Computed values

Formula  Symmetry  System  Functional  Remark  Result  observed
LiLu₂NbO₆  P2₁/c, #14  biaxial ε∥ = +0.8%, (010) plane  r²SCAN+SOC  doubtful  harmonic mean of the directional hole effective masses 2.647 m₀  -
NaSbTe₂  R3m, #160  -  PET-OMat-S (machine-learned potential)  -  Voigt–Reuss–Hill shear modulus 11.64 GPa; Young's modulus (Voigt–Reuss–Hill average) 30.90 GPa; elastic constant C11 52.39 GPa; elastic constant C12 20.14 GPa; elastic constant C13 17.34 GPa; elastic constant C33 53.13 GPa  -
AlCuPd₂  P4/mmm, #123  -  DFT (PBEsol)  -  elastic constant C13 153.7 GPa; elastic constant C33 229.2 GPa; elastic constant C44 107.0 GPa; Poisson's ratio (Voigt–Reuss–Hill average) 0.312; isotropic aggregate VP 5.528 km s⁻¹; aggregate shear-wave velocity VS 2.892 km s⁻¹  -
SSe₂Sn₄Te  R3m, #160  -  PET-MAD-S 1.6 (machine-learned potential)  -  lowest optical phonon frequency at Γ (imaginary shown as negative) 34.66 cm-1  -
AlCoNb  P6₃/mmc, #194  in the unit cell of NbRuCo  hybrid DFT (HSE06)  doubtful: the cells may be in different spin or electronic states, so their differences needn't come from the stated change  net magnetic moment μ 0.47 μB per atom  -
Ba₂Bi₅Sn  I4mm, #107  -  PET-OMat-S (machine-learned potential)  -  bulk modulus 28 GPa  -
Cr₂N₅Nb₂Ta  Imm2, #44  P = 15 GPa  DFT (r2SCAN)  -  longest Cr–neighbour distance in the first coordination sphere 2.115 Å; volumetric strain -4.671 %  -
Al₂TlZr  P4/mmm, #123  -  vdW-DF2  -  cell volume per atom 21.3 Å3/atom  -
ST12 Ge  -  (001) in-plane biaxial strain of +1%, no out-of-plane cell relaxation  DFT (r2SCAN)  -  average electron effective mass 0.09 m₀  unstrained Ge (Fd-3m): electron mass 0.08 m_e (smallest effective mass)
Ag₅Al₄Co  P4/mmm, #123  in the unit cell of Ir₅CoAl₄  PBEsol+DMFT  -  largest long-lived d-shell local moment in the paramagnetic state 0.724 Bohr magnetons; maximum equal-time d-shell moment 1.478 Bohr magnetons; quasiparticle mass renormalization 1.906  -
GdRh3Pd2  P6322  -  PBE+U  -  E_form -0.28 eV/atom  -
Ge₂Mg₂Si  R3m, #160  -  PET-OMAD-S (machine-learned potential)  without LO-TO splitting  top zone-centre optical mode 394 cm-1  -
HfZrW2C2N2  C2/m  on the lattice of HfZrTi2C2N2  r²SCAN+D3(BJ)  -  calculated band-gap energy 0.00 eV  -
O₉Pb₃SrTa₂  P3̄m1, #164  -  evGW@r²SCAN  -  calculated min. direct gap 3.660 eV  -
Ga₂MgSe₄  R3m, #160  -  SevenNet-0 (machine-learned potential)  -  cell volume per atom 23.5 Å3/atom  -
HfO₂Se₂Zr  Pmm2, #25  P = 6 GPa  DFT (PBEsol)  -  longest Hf–neighbour distance in the first coordination sphere 1.953 Å; volumetric strain -5.252 %  -
Ir₂MgSi₂  Pmmn, #59  -  rev-vdW-DF2  -  average DOS within approximately ±0.2 eV of the Fermi level 0.280 states/eV per atom  -
MgPb₂Te₄Zn  P3m1, #156  -  hybrid DFT (HSE06)  -  calculated min. direct gap 1.879 eV  -
Cl₅N₂P  P1, #1  -  r²SCAN+D3(BJ)  doubtful  harmonic mean of the directional hole effective masses 5.075 m₀  -
Hf₃S₄Te₄V  P3m1, #156  -  mBEEF  doubtful: the cell's symmetry or starting geometry may have kept it from a lower structure  average DOS within approximately ±0.4 eV of the Fermi level 0.309 states/eV per atom; spin polarization near the Fermi level 34.16 %; maximum site-projected spin moment 1.750 Bohr magnetons  -
A15 PtV₃  -  P = 6 GPa  DFT (PBEsol)  -  calculated band-gap energy 0.00 eV  PtV3 (A15, Pm-3n) at ambient pressure: band gap 0 eV (a metal, no gap)
Ti3VCrN5  R3m  +1% biaxial strain in the (0001) plane  DFT (r2SCAN)  -  net magnetic moment μ 0.37 μB per atom  -
Sb2CrO2S3  I4/mmm  spins alternating (001) planes  HISS  -  net magnetic moment μ 0.00 μB per atom  -
Pb4MgS2Se3  R-3m  -  optB88-vdW  -  harmonic mean of the directional hole effective masses 0.165 m₀  -
AgAlSe₄Ti  I4̄, #82  -  PET-OMAD-S (machine-learned potential)  -  E_form -0.67 eV/atom  -
Cu2Cr3TaS8  R-3m  -  SevenNet-0 (machine-learned potential)  not the ground state  bulk modulus 91 GPa  -
CoPSe  P2₁/c, #14  biaxial ε∥ = +1.2%, (100) plane  DFT (r2SCAN)  -  E_strain 4.531 meV atom⁻¹; average of the two in-plane principal stresses (tension taken as positive) 4.104 GPa  -
GdCuF6  R-3m  on the lattice of LaCuF6  DFT (r2SCAN)  -  maximum site-projected spin moment 6.761 Bohr magnetons  -
NaO₂Yb  R3̄m, #166  -  DSH  4f levels left out  calculated band-gap energy 7.39 eV  band gap 4.5 eV (optical absorption)
Ag3TlZrS4  P-43m  -  DFT (PBEsol)  -  cell volume per atom 26.0 Å3/atom  -
ferberite (FeO₄W)  -  biaxial ε∥ = +2.25%, (001) plane  optB88-vdW  -  cell volume per atom 11.4 Å3/atom  unstrained FeO4W (P2/c): volume 11.66 Å³/atom (diffraction)
Na₂S₃Sb₂Se  R3̄m, #166  -  hybrid DFT (HSE06)  doubtful: the cell's symmetry or starting geometry may have kept it from a lower structure  calculated band-gap energy 1.41 eV  -